Calculated properties

AlB2 [No. 191], +1.5% equibiaxial strain in (10-10)
functional: WC
average volume per atom: 8.9 Å³/atom

GeSSe [No. 156]
functional: PBE+D3(BJ)
ρ: 4.891 g/cm³
mean nearest-neighbour (NN) spacing: 2.495 Å
lattice parameter a: 3.501 Å
unit-cell edge length c: 11.75 Å
mean bond length between the Ge site and its 6 nearest neighbours: 2.495 Å
expt.: GeSSe (β): density 3.6 g/cm³ (phase obtained by shock compression)

Na2NiBiF7 [No. 46]
functional: PBE+U
average volume per atom: 14.9 Å³/atom

Pt2Pd2GeSi3 [No. 6], -0.8% equibiaxial strain in (001)
functional: PET-MAD-S 1.6 (machine-learned potential)
average volume per atom: 15.1 Å³/atom

Si3C [R3m]
functional: PBEsol
remark: doubtful: the k-mesh, or the interpolation on it, may be too coarse
average volume per atom: 14.1 Å³/atom

Cd6S5Se [No. 156]
functional: r2SCAN
remark: doubtful: it includes the strain energy of another functional's geometry
formation enthalpy: -0.80 eV/atom

rutile TiO2, +1.5% equibiaxial strain in (100)
functional: LDA
strain energy Es: 4.482 meV atom⁻¹
mean in-plane normal stress in the tension-positive convention: 4.986 GPa

FeIrNi2 [No. 25], pressurized to 12 GPa
functional: CHGNet 0.3.0 (machine-learned potential)
average volume per atom: 11.1 Å³/atom

V3Mn3Sn2 [Pm], at 5 GPa
functional: PBEsol
longest V bond length in the first coordination shell: 3.084 Å
volumetric strain: -3.287 %

La2Ta2O9 [C2/m]
functional: PBEsol
average volume per atom: 14.7 Å³/atom

NaLi3Ta2Nb2O12 [No. 8]
functional: PBE
theoretical min. direct gap: 3.554 eV

MgScS2I [No. 119], -1.5% equibiaxial strain in (001)
functional: BLYP
strain energy Es: 2.200 meV atom⁻¹
mean in-plane normal stress in the tension-positive convention: -0.798 GPa

Pb2ZnSeTe2 [P3m1], at 3 GPa
functional: PET-OMat-S (machine-learned potential)
average volume per atom: 27.9 Å³/atom

Li2O [No. 224]
functional: PBEsol
theoretical min. direct gap: 2.992 eV

GaAlAsSb [P3m1]
functional: PET-OMAD-S (machine-learned potential)
Hill-averaged shear modulus GH: 28.77 GPa
E_Hill: 73.31 GPa
elastic constant C11: 91.48 GPa
elastic constant C12: 36.64 GPa
elastic constant C13: 28.50 GPa
elastic constant C33: 118.1 GPa

CdZrN2 [R-3m], on the lattice of SrZrN2
functional: MACE-MPA-0 (machine-learned potential)
remark: without LO-TO splitting
highest-frequency Γ mode without LO–TO splitting: 491 cm^-1

SnGa4Se7 [No. 7], +1% strain along [001], no Poisson relaxation
functional: PBEsol
effective mass of electrons: 0.25 m_0

HfZr2CN2 [No. 107]
functional: MACE-MPA-0 (machine-learned potential)
lowest zone-centre optic mode frequency (negative when imaginary): 120.9 cm^-1

HfZrN2 [Pmmn], +2% biaxial strain in the (001) plane
functional: r2SCAN
remark: doubtful
DOS within ~0.2 eV of EF: 0.276 states/eV per atom
strain energy Es: 16.39 meV atom⁻¹

TiMoTe4, 2D form
functional: PBEsol
work function φ: 4.87 eV

GdScO3 [Pnma], +0.8% uniaxial strain along [010]
functional: PBEsol
average volume per atom: 12.4 Å³/atom
expt.: unstrained GdScO3 (Pnma): volume 12.47 Å³/atom (diffraction)

Au2Ag3Zn3 [No. 99]
functional: PET-MAD-S 1.6 (machine-learned potential)
bulk modulus B0: 94 GPa

PtPdGeSi [No. 11], -0.5% equibiaxial strain in (100)
functional: PBEsol
average volume per atom: 15.3 Å³/atom

CdSnO3 [No. 155]
functional: PBEsol
formation enthalpy: -1.48 eV/atom

MoCo2Al [No. 225], -3% uniaxial strain parallel to [001]
functional: EAM (force field)
strain energy Es: 1.696 meV atom⁻¹
uniaxial tensile stress (negative in compression): -1.494 GPa

TaNbRu5Co [No. 71], -1.5% uniaxial strain parallel to [100]
functional: PBE
longest Ta bond length in the first coordination shell: 2.731 Å
mean transverse normal strain: 0.448 %

CoWP [No. 62], -0.5% uniaxial strain parallel to [010]
functional: r2SCAN
longest Co bond length in the first coordination shell: 2.310 Å
mean transverse normal strain: 0.163 %

ferroelectric LiTaO3 [No. 161]
functional: HSE06@PBE
theoretical energy band gap: 5.71 eV
expt.: band gap 4.64 eV (optical absorption edge)

Mg2SnO4 [No. 55]
functional: LDA
theoretical energy band gap: 2.60 eV

Cu4Al3 [No. 12], +1% equibiaxial strain in (001)
functional: r2SCAN
longest Cu bond length in the first coordination shell: 2.766 Å
perpendicular strain ε⊥ along the (001) normal: -1.472 %

rock-salt TiN, +1.5% strain along [111], no Poisson relaxation
functional: MEAM (force field)
strain energy Es: 3.135 meV atom⁻¹
uniaxial tensile stress (negative in compression): 6.962 GPa

SrCaZrTiO6 [No. 112], +2% strain along [001], no Poisson relaxation
functional: r²SCAN+D3(BJ)-ATM
remark: doubtful
effective mass of electrons: 1.31 m_0